Simulation summary

- SnO, As substituting for O in a sheet, 12.5% As: DFT (LDA) vertical distance between the top and bottom atoms 3.131 Å, ⟨d⟩ from the doped site to its 3 NNs 2.716 Å, relative change in area per atom 8.679 %
- NiFe (P6̄m2), Ni(Fe)[0] center, periodic cell with 36 atoms: DFT-PBEsol (remark: doubtful) cell spin magnetic moment 54.38 μB
- Sb₂SeTe₂ (Cm), 2D form, 1-layer: DFT (LDA) (remark: doubtful) E_vac − E_CBM 4.73 eV
- W₂GeSi₃, thin film exposing the (010) face, ~12 Å slab cut parallel to {110} of the tetragonal parent structure, with Pd occupying the outermost Ge sites: DFT-PBE calculated band-gap energy 0.00 eV
- CrB (Cmcm), (001) surface, 5.8 Å film: DFT (LDA) (remark: doubtful: it includes the strain energy of another functional's geometry) surface energy 4.54 J m-2
- RbLaS₂ (R3̄m), La(Rb)[0] center, 28-atom supercell at -2% (0001) epitaxial strain: DFT-PBEsol calculated widest band gap in the vicinity of the Fermi level 2.127 eV, calculated energy gap between occupied and unoccupied states 0.000 eV [experiment: RbLaS2 (R-3m): band gap = 3.84 eV (doped, band edge in photoluminescence excitation)]
- GeSb2SeTe3, Cl substituting for Se in a sheet, 1 in 4: PET-MAD-S 1.6 (machine-learned potential) substitution energy -0.86 eV
- Pt₂Ni₃Cu (P2/m): EAM (force field) (remark: without LO-TO splitting) highest-frequency Γ mode without LO–TO splitting 274 cm^-1
- GaAlNAs (P3m1), (11-20) surface, 3.6 Å film: rev-vdW-DF2 calculated lowest direct bandgap 2.149 eV
- GaAl₂AsSb₂(112̄0) (P3m1), slab thickness = 4.3 Å: HSE06@PBE VBM depth below vacuum 5.52 eV
- HgSe (P3221), (10-10) surface, 12.4 Å film: SCAN (remark: doubtful: it includes the strain energy of another functional's geometry) surface energy 0.27 J m-2
- CuAl₇(112̄0) (R3̄m), slab thickness = 4.3 Å: DFT (LDA) D(E) averaged from about 0.2 eV below to about 0.2 eV above EF 0.396 states/eV per atom